First-principles data

Compound, Space group, Case, Functional, Remark, Result, measured
NiErSi, Pnma, -, "r²SCAN+DMFT at 600 K with a fixed double counting, paramagnetic", 4f levels left out; 4f moments left out, band gap of the paramagnetic state from DMFT 0.0 eV; mass renormalisation factor within DMFT 1.10; γ_DMFT per f.u. 4.4 mJ/(mol K²); largest DMFT instantaneous on-site magnetic moment (z component) 0.99 μB; largest screened local moment along one axis from paramagnetic DMFT 0.00 μB, -
Sn₃In₄O₁₂, P-1, -, HSE06, -, theoretical VBM–CBM gap 2.83 eV, "Sn3In4O12 (alloy, R-3): optical gap = 3.8 eV (film, UV absorption edge)"
Co₃Fe₁₃, P4/mmm, (210) facet, r2SCAN, -, surface energy σ 2.70 J/m², -
CaIrO3, Cmcm, -, HSE06, -, theoretical Eg^dir 1.51 eV; ρ_calc 8.27 g/cm^3; energy relative to competing phases -17 meV per atom, -